Simulation summary

Q: What does WC give for NaCsSe (No. 129)?
A: The V/N is 35.8 Å³ per atom.
Experiment gives it a volume of 33.56 Å³/atom (diffraction).

Q: What does DFT-PBE give for CaLaAlO4 (No. 107) (+2% biaxial strain parallel to (110))?
A: The unit-cell edge length a is 3.749 Å, the c-axis length is 12.62 Å, the crystallographic density Dx is 5.058 g/cm3, the average nearest-neighbor distance is 2.096 Å, the distance from oxygen to the closest atom in its first coordination shell is 1.884 Å and the first-shell O bond distance (max.) is 2.359 Å.